B3 magnesium sulphide by MACE-MPA-0+D3(BJ) (machine-learned potential) (remark: without LO-TO splitting) => highest-frequency Γ mode without LO–TO splitting 323 cm^-1 [experiment: MgS (Fm-3m): highest zone-centre phonon 240 cm⁻¹ (infrared spectroscopy)]
InYN₂ [C2/m], R3̄m ordered phase by PBEsol => ρ_calc 7.192 g cm⁻³, mean nearest-neighbour distance 2.373 angstrom
zincblende SiGe by GW (G0W0@PBE) => theoretical minimum direct band gap 2.455 eV
rocksalt silver(I) chloride by r2SCAN => theoretical VBM–CBM gap 1.40 eV [experiment: band gap 3.27 eV (indirect)]
Na₄Sb₃Br₃ [Cm] by PBE => volume 32.8 Å3/atom
B2 ruthenium aluminide [Pm3̄m] by rev-vdW-DF2 => second-order elastic constant C44 123.9 GPa, νH 0.278, vL (polycrystal) 6.654 km/s, transverse wave speed cT in a polycrystalline solid 3.690 km/s, elastic Debye temperature θD 513.5 K [experiment: Poisson's ratio 0.28 (polycrystal, experimental column of Table 8)]
AuSbTe₂ [R3m], (112̄0) in-plane biaxial strain of -4.5% by PBE => volume 26.7 Å3/atom
Bi₂Br₃I₃, atomically thin sheet, uniaxial ΔL/L0 = +1.2% along the in-plane direction orthogonal to a shortest lattice vector by HSE06@PBE => theoretical minimum direct band gap 3.568 eV
Ge₂SeSO₆ [Pm] by SevenNet-l3i5 (machine-learned potential) (remark: doubtful: it relaxed to a cell whose proportions differ from the given one's by over 8%) => volume 19.6 Å3/atom
AlGa₃O₆ [Cm] by RPBE+D3 => orientationally averaged effective hole mass (harmonic average) 3.429 m_0
face-centered cubic platinum by PBE => density of states within about 0.2 eV of the Fermi energy 1.895 states/eV per atom, Fermi-surface average of vF 4.094 10⁵ m/s, isotropically averaged Drude plasma energy 8.474 eV, direction-averaged resistivity scaling figure of merit (ρ0λ) 3.601 10⁻¹⁶ Ω m² [experiment: plasma energy 5.15 eV (Drude fit by eye to infrared optical constants)]
Pb₅SeTe₄ [R3̄m] by LAK => theoretical minimum direct band gap 1.096 eV
1T-TiLiSe₂ by PBEsol => ρ_calc 4.974 g cm⁻³, mean nearest-neighbour distance 2.595 angstrom, lattice constant a 3.563 angstrom, cell parameter along the c axis 6.461 angstrom, average distance from the Se site to its 6 nearest neighbors 2.616 angstrom [experiment: a = 3.644, c = 6.48 Å]
La2TiO5 [Pnma], -2% biaxial strain in the (010) plane by r²SCAN0 => theoretical VBM–CBM gap 6.32 eV
chalcopyrite CdSiAs2 [I-42d], +4.5% biaxial strain in the (001) plane by r2SCAN (remark: without LO-TO splitting) => highest-frequency Γ mode without LO–TO splitting 379 cm^-1
NbWSe4 [P-6m2], -3.6% biaxial strain in the (0001) plane, other dimensions held by PBEsol => density of states within about 0.2 eV of the Fermi energy 0.524 states/eV per atom
NiMnCoFe₃ [P4mm], +2.4% [001]/[110] shear strain by LDA (remark: doubtful) => density of states within about 0.2 eV of the Fermi energy 1.581 states/eV per atom
Co₂Ir [P3̄m1], +2.4% axial strain in the [0001] direction by r2SCAN (remark: not the ground state) => theoretical VBM–CBM gap 0.00 eV
NbTaLi₂O₆ [R3̄], +1.5% axial strain in the [11̄00] direction by r2SCAN => theoretical minimum direct band gap 3.317 eV
Cs4LiAgV2O8 [Cm] by MACE-MPA-0 (machine-learned potential) => volume 21.2 Å3/atom
γ-Si3N4 [Fd-3m], +1.2% biaxial strain in the (001) plane by PET-OMat-S+D3(BJ) (machine-learned potential) => strain energy 4.399 meV/atom, average in-plane stress (σxx + σyy)/2 (tensile > 0) 6.951 GPa
Sr2HfZrO6 [Fm-3m], at 15 GPa by r²SCANh => theoretical VBM–CBM gap 5.12 eV
FeAuTe₂ [P3̄m1] by r2SCAN => magnetization M 0.00 μ_B/atom
beta-strontium disilicide by PBE => volume 22.9 Å3/atom [experiment: volume 22.63 Å³/atom (diffraction)]
NbRuSr₂O₆ [P4/mmm] by PW91 => theoretical VBM–CBM gap 0.00 eV
Ga₄Mn [Im3̄m] by PBEsol (remark: doubtful) => density of states within about 0.4 eV of the Fermi energy 0.366 states/eV per atom
SnZrS₄, atomically thin sheet, uniaxial ΔL/L0 = +3% along the in-plane direction orthogonal to a shortest lattice vector by PBEsol (remark: doubtful: the gap is so narrow that the bands may be crossed or inverted) => theoretical minimum direct band gap 0.779 eV
Sn2SiGeS8 [Pmmm] by SevenNet-0 (machine-learned potential) (remark: doubtful: it relaxed to a cell whose proportions differ from the given one's by over 8%) => volume 23.7 Å3/atom
CrCdF₅ [C2/c] by PBE+U => lattice constant a 9.026 angstrom, b lattice parameter 6.578 angstrom, cell parameter along the c axis 7.667 angstrom, β (conventional cell) 115.1 °
MnPtFe₂ [I4/mmm] by PBEsol (remark: not the ground state) => density of states within about 0.2 eV of the Fermi energy 0.885 states/eV per atom, Fermi-surface average of vF 3.458 10⁵ m/s, spin polarisation in the vicinity of the Fermi level -4.55 %, maximum local spin moment 3.091 μ_B
Ta₂WV₂C₅ [R3̄m] by r²SCAN+rVV10 => density of states within about 0.2 eV of the Fermi energy 0.492 states/eV per atom
Cd2Zn3S5 [R3m], +2.4% biaxial strain in the (0001) plane by Stillinger-Weber (force field) => volume 22.3 Å3/atom